Simulation summary

According to r2SCAN meta-GGA, monoclinic Te2O5 (P21) has a volume of 14 Å³/atom. Measurements on it find a volume of 13.85 Å³/atom (diffraction).

At the r2SCAN meta-GGA level, Ag2BeGeS4 (I-4) shows a volume of 20 Å³/atom.

According to DFT (PBEsol), monoclinic Ga3Ba3N5 (C2/c) has a volume of 17 Å³/atom. Experimentally, it has a volume of 17.38 Å³/atom (293 K, diffraction).

At the r²SCAN+U level, monoclinic Fe2O5P (C2/c) shows a volume of 11 Å³/atom. Measurements on it find a volume of 11.10 Å³/atom (diffraction).

At the r2SCAN meta-GGA level, cubic ordered In0.25Al0.75Sb (P-43m) shows a volume of 31 Å³/atom.

At the r2SCAN meta-GGA level, monoclinic Al18Ni9Mn8Ti (C2/m) shows a volume of 13 Å³/atom.

At the r2SCAN meta-GGA level, orthorhombic Ti3B4 (Immm) shows a volume of 10 Å³/atom.

According to r2SCAN meta-GGA, tetragonal CaCs2H4 (I4/mmm) has a volume of 23 Å³/atom.

At the r2SCAN meta-GGA level, tetragonal TlPd5P (P4/mmm) shows a volume of 16 Å³/atom.

According to rev-vdW-DF2, BiInSe3 (P-3m1) (no spin) has a volume of 28 Å³/atom.

According to r2SCAN meta-GGA, hexagonal Cu2Pt3Sr (P6/mmm) has a volume of 17 Å³/atom.

According to r2SCAN meta-GGA, rhombohedral Pt8PdPr3 (R3m) has a volume of 19 Å³/atom.